Relaxed structures from a DFT study of interstitial Au in BN (P63/mmc)

They can include metastable forms and reference structures, such as a clean host or a free molecule. Learned potentials proposed many of the starting structures, and made any amorphous part.

A periodic cell (AuB48N48, net moment 1 μB), relaxed in r2SCAN+rVV10 with forces of up to 0.36 eV/Å left:
97
Lattice="3.7508 -6.4965 6.5286 -7.5016 0 6.5286 -5.001 -8.662 0" pbc="T T T"
N 0.042 -1.481 0.936
N -3.706 -7.936 1.219
B -1.227 -0.731 1.171
B -4.963 -7.21 1.27
N -1.214 -3.619 1.365
B -2.469 -2.897 1.389
N -4.967 -5.782 1.478
N -2.465 -5.782 1.498
B -3.714 -5.061 1.508
B -1.215 -5.059 1.502
N -3.713 -3.617 1.535
Au -5.068 -9.468 3.243
N 0.002 -7.215 4.845
B -6.239 -3.612 4.825
B -4.989 -1.441 4.845
B -8.742 -7.94 4.941
B -7.49 -5.777 4.919
B 0.004 -5.77 4.892
N -6.239 -5.056 4.918
N 1.253 -5.046 4.861
N -4.988 -2.886 4.864
B -3.745 -12.274 5.047
N -2.494 -11.544 5.011
N -8.741 -9.384 4.982
N -1.24 -9.383 4.989
B -1.243 -7.938 4.971
N -7.492 -7.218 5.043
B -2.495 -5.774 5.015
N -3.744 -5.051 5
N -1.246 -5.051 4.981
B -3.74 -3.606 4.972
B -2.483 -10.104 5.148
N -2.492 -7.218 5.08
B -4.993 -5.777 5.052
B -1.241 -3.613 5.12
N -2.492 -2.884 5.102
B -7.506 -10.104 5.192
N -4.989 -11.572 5.268
B -6.255 -7.931 5.269
B -3.731 -7.932 5.279
N -4.993 -7.21 5.264
B -4.99 -10.117 5.363
N -3.711 -9.38 5.426
N -6.276 -9.379 5.471
N -2.473 -14.423 7.706
B -11.211 -9.396 7.763
N 1.271 -7.953 7.813
B -7.462 -2.913 7.769
B -3.713 -13.721 7.97
N -9.967 -10.116 7.971
B -9.968 -7.226 7.972
B 0.035 -7.229 8.003
N -6.217 -3.619 7.973
B -4.966 -2.896 8.044
B -2.464 -11.56 8.139
B -8.724 -9.395 8.13
N -8.725 -7.949 8.118
N -1.212 -7.949 8.143
N -7.47 -5.781 8.128
N 0.039 -5.784 8.055
B -6.219 -5.059 8.121
N -6.218 -12.284 8.245
N -3.712 -12.287 8.15
B -7.471 -11.56 8.241
B -4.963 -11.564 8.246
N -2.46 -10.119 8.239
B -1.212 -9.393 8.152
B -7.474 -7.226 8.196
B -2.465 -7.23 8.22
N -4.971 -5.781 8.222
N -2.464 -5.786 8.211
B -3.717 -5.063 8.213
B -1.212 -5.065 8.179
N -3.722 -3.619 8.185
N -7.477 -10.116 8.264
N -4.968 -10.12 8.31
B -6.222 -9.395 8.296
B -3.715 -9.396 8.284
N -6.224 -7.948 8.286
N -3.718 -7.95 8.282
B -4.971 -7.226 8.273
B -7.49 -14.433 11.292
N -8.744 -13.709 11.296
N -6.236 -13.714 11.338
B -6.242 -12.27 11.345
B -4.991 -10.107 11.307
N -6.243 -9.382 11.321
N -3.738 -9.387 11.277
B -6.246 -7.936 11.311
B -3.74 -7.938 11.261
N -4.995 -7.213 11.259
N -2.486 -7.216 11.265
B -4.997 -5.768 11.305
B -8.749 -12.266 11.387
N -4.988 -11.552 11.351
N -7.495 -11.547 11.366
B -7.493 -10.103 11.394
